Calculated properties

[LDA] AlAuO2 [R-3m]: electron effective mass = 0.55 m_e
[PBE0@PBE] In3P2As [Cc], uniaxially strained by -0.5% along [001]: theoretical band gap = 1.61 eV
[SevenNet-0 (machine-learned potential)] HfCa4O6 [R-3c]: elastic constant C44 = 41.58 GPa, Poisson's ratio (Hill average) = 0.310, longitudinal speed of sound in a polycrystal = 5.389 km/s, transverse speed of sound in a polycrystal = 2.827 km/s, elastic Debye temperature = 390.5 K
[RPBE] VZrN2 [P-3m1], -4.5% biaxial strain parallel to (0001): density of states within about 0.2 eV of the Fermi level = 0.661 states/eV per atom, mean Fermi velocity = 3.283 10⁵ m/s, energy relative to the unstrained cell = 51.97 meV/atom, mean in-plane stress, positive in tension = -14.47 GPa
[r²SCAN] ordered Ga0.5Al0.5BAs2 [Pmm2]: density of states within about 0.2 eV of the Fermi level = 0.285 states/eV per atom
[GGA-PBEsol] MnNiB2P2 [Pm]: density of states within about 0.2 eV of the Fermi level = 0.395 states/eV per atom, spin polarisation near the Fermi level = -7.24 %, largest spin moment on one atom = 1.518 μB
[optB88-vdW] Cd4SSeTe2 [P3m1], -1% uniaxial strain along [0001]: volume = 32.0 Å³/atom
[GGA-PBEsol] SnHfGeSi3N8 [Pm], under 6 GPa (remark: doubtful): hole mass (harmonic mean over directions) = 1.443 m_e
[r²SCAN] Sr2Hf2O5Te [I422], at 6 GPa: hole mass (harmonic mean over directions) = 0.363 m_e
[GGA-PBE] ReMoW2S8 [Pmm2]: density of states within about 0.4 eV of the Fermi level = 0.230 states/eV per atom
[TPSS] AlGaO3 [R3m], (0001) plane strained biaxially by +2%, remaining dimensions unchanged: theoretical band gap = 2.36 eV [observed: AlGaO3 (alloy, R-3c): band gap = 6.45 eV (film, XPS energy-loss onset)]
[HSE06] B2NAs [P-4m2]: theoretical smallest direct gap = 0.930 eV
[PET-OMat-S (machine-learned potential)] Ag3CuIn2Sn2 [Pm], +2.4% biaxial strain in the (100) plane: energy relative to the unstrained cell = 2.457 meV/atom, mean in-plane stress, positive in tension = 0.789 GPa
[GGA-PBEsol] SnOsSe [Pmn2_1]: transverse speed of sound in a polycrystal = 2.836 km/s, elastic Debye temperature = 348.5 K
[GGA-PBE] ordered Sn0.5Si0.5O2 [C222_1]: volume = 17.5 Å³/atom
[LDA] Cu2SnS3 [Cc], +1% biaxial strain in the (001) plane: energy relative to the unstrained cell = 1.816 meV/atom, mean in-plane stress, positive in tension = 1.521 GPa
[PET-OMat-S (machine-learned potential)] K2CdSe2O6 [R-3m], +0.5% biaxial strain in the (0001) plane: energy relative to the unstrained cell = 0.306 meV/atom, mean in-plane stress, positive in tension = 0.570 GPa
[GGA-PBE] B2 AgMg [Pm-3m], -1.5% biaxial strain parallel to (001) (remark: without LO-TO splitting): highest zone-center phonon = 203 cm-1
[SevenNet-l3i5 (machine-learned potential)] ZnPtSi [F-43m]: elastic constant C11 = 120.2 GPa, elastic constant C12 = 132.4 GPa, elastic constant C44 = -8.36 GPa
[SevenNet-l3i5 (machine-learned potential)] Al4P3As [P-4m2]: elastic constant C44 = 53.00 GPa, Poisson's ratio (Hill average) = 0.296, Vickers hardness (empirical estimate) = 5.902 GPa, longitudinal speed of sound in a polycrystal = 7.103 km/s, transverse speed of sound in a polycrystal = 3.822 km/s, elastic Debye temperature = 457.6 K
[GGA-PBE] GaSbP2 [P-4m2]: density = 4.129 g/cm³, mean distance to the nearest neighbour = 2.485 Å, lattice constant a = 3.983 Å, lattice constant c = 6.423 Å, mean distance from the Sb site to its 4 nearest neighbours = 2.728 Å
[SCAN] SrCuH3 [Pm-3m]: density of states within about 0.2 eV of the Fermi level = 0.049 states/eV per atom
[WC] YLaO3 [P3m1], +1.5% biaxial strain parallel to (10-10): energy relative to the unstrained cell = 2.291 meV/atom, mean in-plane stress, positive in tension = 1.616 GPa
[GFN1-xTB (tight binding)] WSSe, nanosheet, +1% in-plane biaxial strain (remark: without LO-TO splitting): highest zone-center phonon = 417 cm-1